Simulation summary

When PbSe (Fm-3m) at ambient pressure is measured, the volume is 28.71 Å³/atom (diffraction).
Task: estimate the PBEsol result for B2 PbSe (at p = 6 GPa).
Answer: atomic volume 23 Å^3/atom

Q: What does rVV10 give for MgMnSi [P4/nmm]?
A: The atomic volume is 16 Å^3/atom.

Q: What does r²SCAN+D3(BJ) give for CsSbN2 [Fd-3m] (at p = 4 GPa)?
A: The atomic volume is 21 Å^3/atom.

Task: estimate the r2SCAN result for TiWAl10 [P312].
Answer: atomic volume 16 Å^3/atom

As measured, unstrained C24H18N6 (P-1) has a volume of 10.20 Å³/atom (298 K, diffraction).
Q: What does rVV10 give for C24H18N6 [P-1] ((010) in-plane biaxial strain of +2.4%)?
A: The atomic volume is 10 Å^3/atom.

Q: What does r²SCAN+rVV10 give for Ti8Fe2InGa5 [I4/mmm]?
A: The atomic volume is 15 Å^3/atom.

Task: estimate the r²SCANh result for CaAgBi [P63mc] (at 2 GPa).
Answer: atomic volume 26 Å^3/atom

Q: What does r2SCAN give for Ba2SbTaO6 [R-3] (at p = 6 GPa)?
A: The atomic volume is 15 Å^3/atom.

Task: estimate the SevenNet-l3i5 (machine-learned potential) result for Y2CN2O2 [P-3m1].
Answer: atomic volume 14 Å^3/atom

Task: estimate the PBEsol result for RuIn3 [P42/mnm] (uniaxial strain ε = -0.5% along [100]).
Answer: atomic volume 22 Å^3/atom

Q: What does PBEsol give for CaWO3 [Imma]?
A: The atomic volume is 12 Å^3/atom.

Q: What does r2SCAN give for Ru6CoRh [Pm-3]?
A: The atomic volume is 14 Å^3/atom.

Task: estimate the PET-OMat-S (machine-learned potential) result for GeSb2S2Te2 [Pmm2].
Answer: atomic volume 30 Å^3/atom

Q: What does r²SCAN+D3(BJ) give for CdSn3O4 [I4mm]?
A: The atomic volume is 17 Å^3/atom.

Experimentally, SrS (Fm-3m) at ambient pressure has a volume of 27.14 Å³/atom (diffraction).
Q: What does HSE06 give for B2 SrS (at p = 3 GPa)?
A: The atomic volume is 23 Å^3/atom.

Task: estimate the r2SCAN result for Sr2Al2O5 [Immm].
Answer: atomic volume 20 Å^3/atom

Task: estimate the EAM (force field) result for Ag7Al3 [C2/m].
Answer: atomic volume 17 Å^3/atom

Q: What does r²SCAN+rVV10 give for GeCl2F3I [Cmce]?
A: The atomic volume is 22 Å^3/atom.

When CO2 (Pa-3) is measured, the volume is 14.82 Å³/atom (150 K, diffraction).
Task: estimate the HSE06+D3 result for CO2 [Pbcn] (remark: doubtful: two programs disagree under rVV10).
Answer: atomic volume 16 Å^3/atom

Task: estimate the BEEF-vdW result for CoAgCu3 [R3m] (-2% biaxial strain in the (0001) plane).
Answer: atomic volume 13 Å^3/atom

Experimentally, Fe4O5 (Cmcm) has a volume of 9.94 Å³/atom (diffraction).
Task: estimate the HSE12s result for Fe4O5 [Cmcm] (remark: not the ground state).
Answer: atomic volume 10 Å^3/atom

Q: What does PET-OMat-S (machine-learned potential) give for SiPtGe [Pnma] (remark: doubtful: it relaxed to a cell whose proportions differ from the given one's by over 8%)?
A: The atomic volume is 18 Å^3/atom.

Q: What does rVV10 give for He [Im-3m] (at p = 1.5 GPa) (remark: doubtful: two programs disagree under rVV10)?
A: The atomic volume is 10 Å^3/atom.

Q: What does PBEsol give for Ti3Mo4 [I4/mmm] (at 10 GPa)?
A: The atomic volume is 15 Å^3/atom.